Simulation summary

| crystal | space group | case | theory | remark | result | expt. |
|---|---|---|---|---|---|---|
| FeLiP | P4/nmm, no. 129 | (100) surface, 9.2 Å thick layer | PET-OMat-S (machine-learned potential) | - | surface energy 1.51 J/m² | - |
| Sc2SnO5 | - | (001) film, about 10 Å thick (on the ordered crystal's own axes), with Se for the outermost O | GGA-PBEsol | - | mean distance to the nearest neighbour 2.110 Å; height between the outermost atoms 12.31 Å; distance from a replaced site to the nearest atom of the rest of the film 2.630 Å | - |
| BC₅Li | Amm2, no. 38 | (010) surface, 11.5 Å thick layer | GGA-PBEsol | - | ionization potential 5.25 eV | - |
| Co₂P₂Sr | I4/mmm, no. 139 | - | rSCAN | - | density of states within about 0.4 eV of the Fermi level 0.553 states/eV per atom; spin polarisation near the Fermi level 29.96 %; largest spin moment on one atom 0.476 μB | - |
| Hf5GeN8 | R-3m | - | vdW-DF-C09 | - | hole mass (harmonic mean over directions) 0.604 m_e | - |
| YCo2Ge2 | I4/mmm | - | DFT-LDA | doubtful: the average over energy may be far from the value at the Fermi level itself, and can even change the other way | density of states within about 0.4 eV of the Fermi level 0.698 states/eV per atom | - |
| Si₂Sn | C2/m, no. 12 | (100) surface, H-passivated thin film, t = 6.2 Å | SCAN | - | theoretical band gap 1.34 eV | - |
| GeSi2O6 | C2 | - | LAK | - | theoretical widest gap near the Fermi level 5.292 eV; theoretical gap between filled and empty levels 5.292 eV | - |
| Hg₃Li | P6₃/mmc, no. 194 | Ni dopant on a Li site (NiLi), substitution level 1/6 | GGA-PBEsol | doubtful: it includes the strain energy of another functional's geometry | substitution energy 1.80 eV | - |
| AlCMoNb | P6̄m2, no. 187 | neutral C self-interstitial (Cᵢ), supercell size: 32 atoms | GGA-PBE | - | largest shift of a host atom 0.191 Å | - |
| rock-salt SSr | Fm3̄m, no. 225 | (001) surface, 17.9 Å thick layer | GGA-PBEsol | - | ionization potential 4.58 eV | - |
| Hf₃Ru₂ | P3̄, no. 147 | - | r2SCAN meta-GGA | - | density of states within about 0.4 eV of the Fermi level 0.725 states/eV per atom | - |
| N₂NbZr | P6̄m2, no. 187 | (112̄0) surface, 9.1 Å thick layer | PW91 | - | density of states within about 0.2 eV of the Fermi level 0.554 states/eV per atom | - |
| K2Pb2Si2O7 | P-3 | - | GGA-PBE | - | lattice constant a 5.739 Å; lattice constant c 7.842 Å | a = 5.63, c = 7.59 Å (powder, X-ray diffraction) |
| Mo₂NbS₈W | Pmm2, no. 25 | neutral S-site vacancy (VS) (site 4 of 4), supercell size: 24 atoms | r2SCAN+rVV10 | - | density of states within about 0.4 eV of the Fermi level 0.217 states/eV per atom | - |
| Ge₂O₁₀Si₃ | C2, no. 5 | neutral Ge-site vacancy (VGe), supercell size: 30 atoms | PBE0@PBE | - | theoretical widest gap near the Fermi level 6.025 eV; theoretical gap between filled and empty levels 6.025 eV | - |